Calculated properties

According to rVV10, ludlockite PbFe₄As₁₀O₂₂ (under biaxial strain of +1% in the (001) plane) (remark: not the ground state; without LO-TO splitting) has a highest phonon wavenumber at q = 0 (without LO–TO splitting) of 725 cm^-1. According to SOGGA, Mg₂ScWO₆ in R3, No. 146 (R3 ordering, 75% unlike pairs) (remark: doubtful: it includes the strain energy of another functional's geometry) has an energy per atom referenced to the R3-ordered phase with 100% unlike pairs of 3.622 meV atom⁻¹. According to DFT (PBEsol), Cs₂I₃Br in C2/m, No. 12 has a mass density of 3.963 g/cc, an average nearest-neighbour interatomic distance of 3.273 Å, a lattice constant a of 12.26 Å, a cell parameter along the b axis of 5.602 Å, a c-axis lattice parameter of 9.950 Å and a lattice parameter β (conventional cell) of 117.0 degrees. According to optB88-vdW, MnPbSb₂O₈ in Cmmm, No. 65 (same cell size and shape as MnSnSb₂O₈) has a magnetization M of 0.38 μB/atom. According to r2SCAN meta-GGA, Ti₃TaCo₄Ge₄ in Pmm2, No. 25 has a density of states within about 0.4 eV of the Fermi energy of 0.830 states/eV per atom. According to r2SCAN meta-GGA, BaLaFe₂O₅ in P4/mmm, No. 123 (spin polarisation off) (remark: doubtful: it includes the strain energy of another functional's geometry) has an energy relative to the ferromagnetically initialized state of 1610 meV per Fe atom. According to HSE06 hybrid DFT, La₂C₂P₄ClF in Pm, No. 6 has a calculated electronic band gap of 0.45 eV. According to DFT (PBEsol), Ag₂ZnSnS₄ in Ama2, No. 40 has an E_f of -0.37 eV per atom. According to BEEF-vdW, SrCo₂O₃ in Cmmm, No. 65 has a volume of 13.6 Å³ per atom. Experimentally, unstrained AgGaS2 (I-42d) has a band gap of 2.56 eV. At the HSEsol level, chalcopyrite AgGaS₂ (+3% strain along [100], no Poisson relaxation) shows a calculated electronic band gap of 2.06 eV. According to LAK, Mg₂ZnO₃ in P2₁/m, No. 11 has a calculated smallest direct gap of 3.743 eV. At the MN15-L level, Ti₅TaSiC₃ in P3m1, No. 156 shows a reflectivity at 589 nm of 51.62 %, a refractive index at 589 nm of 3.070, an absorption index k at 589 nm of 2.969, a refractive index at 193 nm of 1.685 and an absorption index k at 193 nm of 1.978. According to GAM, Co₂CuAl₄ in R3̄m, No. 166 (remark: doubtful: it relaxed to a cell whose proportions differ from the given one's by over 8%) has a volume of 12.9 Å³ per atom. At the r2SCAN meta-GGA level, InScZnO₄ in R3m, No. 160 shows a conduction-band effective mass of 0.28 mₑ. According to TPSS, HfNi₂Si₂ in I4/mmm, No. 139 ([110] axis strained uniaxially by +0.5%) has a density of states within about 0.2 eV of the Fermi energy of 0.509 states/eV per atom. According to PET-MAD-S 1.6+D3(BJ) (machine-learned potential), In₃AlP₂Sb₂ in C2, No. 5 has a volume of 28.2 Å³ per atom. At the r2SCAN meta-GGA level, Ba₂Si₃O₈ in P2₁, No. 4 (under biaxial strain of +1.5% in the (001) plane) (remark: without LO-TO splitting) shows a highest phonon wavenumber at q = 0 (without LO–TO splitting) of 1159 cm^-1. According to HSE06+D3, C₁₆H₈F₆O₆S₂ in P1̄, No. 2 (pressurized to 0.5 GPa) has a calculated electronic band gap of 2.68 eV. At the HSE06 hybrid DFT level, CsUAgS₃ in Cmcm, No. 63 (remark: doubtful) shows a calculated electronic band gap of 2.24 eV. According to rVV10, CH8N4O4S in P-1 (remark: doubtful: the cell isn't fully relaxed) has a volume of 8.9 Å³ per atom. As measured, NbAu2 (P6/mmm) has a volume of 16.89 Å³/atom (diffraction). According to r2SCAN meta-GGA, NbAu₂ in P6/mmm, No. 191 has a volume of 17.2 Å³ per atom. According to PBE0@PBE, Al₂PAs in P4̄m2, No. 115 has a calculated smallest direct gap of 2.777 eV. According to DFT (PBEsol), In₅GaP₆ in C2/m, No. 12 has a volume of 19.9 Å³ per atom. At the rev-vdW-DF2 level, NbMo₃Se₂Te₆ in P3m1, No. 156 shows a density of states within about 0.4 eV of the Fermi energy of 0.356 states/eV per atom.